Computed values

SevenNet-0 (machine-learned potential) run on rhombohedral RbLaO2 (R-3m), (11-20) surface, 3.8 Å thick film finished: surface energy γ = 0.50 J m⁻²
SevenNet-0+D3(BJ) (machine-learned potential) run on monoclinic Sc3In2AlN6 (C2/m) finished: bulk modulus B = 205 GPa
DFT-r2SCAN run on orthorhombic WMoO6 (Cmm2), point defect N_O (site 3 of 4), 4.17% N-doped finished: total spin moment per cell = 1 μ_B, largest local magnetic moment (spin contribution) = 0.517 μ_B
PBE+D3 run on orthorhombic Ba2ZnAsBi (Ima2) (remark: doubtful: it includes the strain energy of another functional's geometry) finished: ΔHf = -0.82 eV atom⁻¹
DFT-r2SCAN run on rhombohedral CoNiSi4 (R-3m), (10-10) surface, 6.5 Å thick film finished: surface energy γ = 1.99 J m⁻²
MACE-MPA-0 (machine-learned potential) run on yellow-phase cesium lead triiodide, (010) surface, 4.8 Å thick film finished: surface energy γ = 0.08 J m⁻²
DFT-PBEsol run on WMo2S4TeSe, two-dimensional structure (remark: doubtful) finished: EA = 3.62 eV
DFT-PBEsol run on rhombohedral NiAl (nickel monoaluminide) (R-3m), (10-10) surface, 6.2 Å thick film finished: work function φ = 4.38 eV; vs lab value: NiAl (CsCl structure (B2), Pm-3m): work function 4.81 eV ((110) face, photoemission low-energy cutoff)
DFT-PBEsol run on MgNiF4 (Cmmm), (100) surface, 13.2 Å film finished: EA = 6.83 eV
SevenNet-0 (machine-learned potential) run on orthorhombic Ca2SnGe (Amm2) finished: ΔHf = -0.66 eV atom⁻¹
r²SCAN+rVV10 run on tetragonal HfTiZr2O8 (I-42m), neutral point defect Ti_Zr, periodic cell with 48 atoms finished: calculated width of the largest electronic gap close to EF = 3.558 eV, calculated electronic gap between occupied and empty levels = 3.558 eV
DFT-PBEsol run on trigonal ScGaN2 (P3m1) finished: highest zone-center phonon frequency of the computed cell = 694.8 cm^-1
SCAN run on cubic Si4GeC3 (P-43m) finished: density of states N(E) averaged over approximately EF ± 0.4 eV = 0.105 states/eV per atom
DFT-r2SCAN run on hexagonal GeSb2Te4 (R-3m), neutral Sb-on-Te antisite (next to 3 Ge and 3 Te), 28-atom cell finished: density of states N(E) averaged over approximately EF ± 0.4 eV = 0.437 states/eV per atom
DFT-PBEsol run on GeO2, (101) film, about 7 Å thick, with S for the outermost O finished: EA = 5.09 eV
PBEsol+D3(BJ) run on AgCuSn, (001)-oriented slab, slab thickness of about 13 Å finished: work function φ = 4.45 eV
DFT-PBE run on delta-AuSn (P63/mmc) finished: ΔHf = -0.10 eV atom⁻¹; vs lab value: formation enthalpy -30.1 kJ/mol (NiAs type, 298 K)
DFT-PBEsol run on monoclinic KReO4 (potassium perrhenate) (C2/c), neutral point defect H_i, periodic cell with 24 atoms (remark: doubtful) finished: largest local magnetic moment (spin contribution) = 0.595 μ_B
PET-OMat-S (machine-learned potential) run on HfGe2 (Cmcm), (001) surface, 5.6 Å film finished: surface energy γ = 1.29 J m⁻²
DFT-PBE run on double perovskite barium yttrium tantalate (Fm-3m), (110) surface, 6.0 Å thick film finished: mean nearest-neighbour distance = 2.122 Å, extent of the slab's atomic coordinates along the surface normal = 5.183 Å, minimum nearest-neighbour distance = 1.859 Å
PBE+D3(BJ) run on Ga2BAsSb2 (Imm2), (100) surface, 7.9 Å film finished: VBM depth below vacuum = 4.37 eV
DFT (LDA) run on BiYO2Te (I4mm), (100) surface, 3.9 Å film finished: mean nearest-neighbour distance = 2.288 Å, extent of the slab's atomic coordinates along the surface normal = 3.778 Å, minimum nearest-neighbour distance = 2.060 Å
DFT-PBEsol run on rhombohedral Mg3Zn2O5 (R-3m) finished: ΔHf = -2.20 eV atom⁻¹
DFT-PBE run on orthorhombic HfZrVTiO8 (Cmm2) finished: cell volume per atom = 11.8 Å^3/atom